Simulation summary

HfMoSn2Se8 in C2/m, No. 12, -2.25% biaxial strain in (010), no Poisson relaxation by HSE06 → calculated E_g 0.0 eV
HfMo2Si3C6 in P3m1, No. 156 by HSE06 → calculated E_g 0.0 eV
Cr4RuIr4 in Imm2, No. 44 by mBEEF (remark: doubtful: it includes the strain energy of another functional's geometry) → E_f 0.1 eV atom⁻¹
Pt in R-3m by PBEsol → mean atomic volume 15 Å^3/atom; vs experiment: Pt (Fm-3m): volume 15.08 Å³/atom (diffraction)
ZnAs2Te in R3m, No. 160 by PBEsol+D3 → mean atomic volume 24 Å^3/atom
CsAuMnTe2 in Cmme, No. 67, spin spiral with a rotation angle of 120° by HSE06 → calculated E_g 2.2 eV
AgZn5 in I4/mcm by HSEsol → density of states within about 0.4 eV of the Fermi energy 0.230 states/eV per atom
C8H7BrO2 in P-1, at 4 GPa by rVV10 (remark: without LO-TO splitting) → highest optical phonon frequency at Γ 3165 1/cm
ZrMo2O8 in P-3m1, +1% uniaxial strain along [1-100] by HSE06+D3 → strain averaged over the two transverse directions -0.558 %
BaLuO6I in P312, No. 149 by HSE06 → calculated minimum vertical band gap 3.998 eV
PdNiInSn in P4mm, No. 99, -1.2% uniaxial strain parallel to [001] by r²SCAN → lattice parameter a 3.618 Å, c 5.392 Å, mass density 9.376 g/cm3, average nearest-neighbor distance 2.622 Å, shortest Pd–neighbor distance in the first coordination shell 2.595 Å, longest Pd–neighbour distance in the first coordination sphere 3.066 Å
Pb2ZnGe2O7 in P-421m, No. 113, pressure: 3 GPa by r²SCAN → median energy of optical transitions 7.822 eV
AgPtCuAl5 in P4mm, No. 99, -0.75% uniaxial strain parallel to [001] by HSE06 → calculated E_g 0.0 eV
Pd6SiSb in P4/mmm, No. 123 by r²SCAN → density of states within about 0.2 eV of the Fermi energy 0.423 states/eV per atom
In3AlSb4 in C2/m, No. 12, C2/m atomic arrangement with 46% mixed pairs by r²SCAN (remark: doubtful: it includes the strain energy of another functional's geometry) → E_f 0.0 eV atom⁻¹
orthorhombic BeSiN2 in Pna21, -0.75% biaxial strain in the (001) plane by HSE06+BSE → refractive index n at 589 nm with electron-hole interaction 2.144
WGe2 in I4/mmm, No. 139, (110) in-plane biaxial strain of +1.2% by MACE-MPA-0 (machine-learned potential) → strain energy E_s 5.606 meV per atom, average in-plane normal stress (+ tensile, − compressive) 4.642 GPa
CdBr3 in C2 by TASK → hole effective mass (harmonic mean over directions) 2.231 m_0
TiMo2S4Te2 in P3m1, No. 156 by r2SCAN+D3(BJ) → E_f -0.9 eV atom⁻¹
B6NP5 in Pmm2, No. 25, (001) in-plane biaxial strain of -3% by TASK → strong optical absorption onset E_onset at 10 μm⁻¹ 3.803 eV, R at 589 nm 25.34 %, refractive index n (λ = 589 nm) 3.027, extinction coefficient k at 589 nm 0.012, refractive index n (λ = 193 nm) 4.323, extinction coefficient k at 193 nm 1.720
Nb3Mn5Co3Ga in P3m1 by PET-OMat-S (machine-learned potential) → mean atomic volume 13 Å^3/atom
B1 AlN, -2% uniaxial strain parallel to [110] by rSCAN (remark: doubtful) → average electron effective mass 0.40 m_0
CaCu2O3 in Pmmn by r²SCAN → lattice parameter a 4.074 Å, b 10.12 Å, c 3.548 Å, mass density 4.885 g/cm3, average nearest-neighbor distance 1.926 Å, shortest O–neighbor distance in the first coordination shell 1.855 Å; vs experiment: a = 9.949 Å (orthorhombic buckled two-leg ladder, 10 K, Pmmn setting, neutron powder diffraction, on the paper's own axes)
CoPd4In3 in P2/m, +1.6% biaxial strain in the (001) plane, other dimensions held by HSE06 → density of states within about 0.4 eV of the Fermi energy 0.276 states/eV per atom, maximum local spin moment 2.002 μ_B
Hf2GeSi2 in P4/mbm by PBEsol → calculated E_g 0.0 eV
Cl in Pbca, No. 61, pressure: 8 GPa by rVV10 (remark: doubtful: it relaxed to a cell whose proportions differ from the given one's by over 8%) → hole effective mass (harmonic mean over directions) 1.325 m_0
Ga3Al2P4As in R3m, on the lattice of In3Al2P4As by r²SCAN → average nearest-neighbor distance 2.489 Å, ⟨d_NN⟩ (Ga site, 4-fold coordination) 2.508 Å
La3V2O7 in I4/mmm by PBEsol (remark: not the ground state) → net magnetic moment μ 0.2 Bohr magnetons per atom
Ta2Nb2MoP5 in P-6m2, No. 187, P-6m2 atomic arrangement with 20% mixed pairs by PET-OMAD-S (machine-learned potential) → elastic constant C44 178.1 GPa, highest Γ-point phonon frequency of the simulation cell 405.4 1/cm, total energy with respect to the P-6m2 configuration with 13% unlike-atom pairs -2.742 meV per atom, ν_VRH 0.263, longitudinal wave velocity of the polycrystalline aggregate 6.182 km s⁻¹, S-wave velocity of the polycrystalline material 3.506 km s⁻¹
Ta2B in I4/mcm, +3% uniaxial strain along [100] by PBEsol → mean atomic volume 14 Å^3/atom; vs experiment: unstrained Ta2B (I4/mcm): volume 13.56 Å³/atom (diffraction)
CoPd5 in P-6m2, +1.6% biaxial strain in the (0001) plane, other dimensions held by vdW-DF → net magnetic moment μ 0.5 Bohr magnetons per atom
L10 AuCu, +0.8% uniaxial strain parallel to [110] by PET-MAD-S 1.6 (machine-learned potential) → strain energy E_s 0.128 meV per atom, uniaxial normal stress (compression negative) 0.359 GPa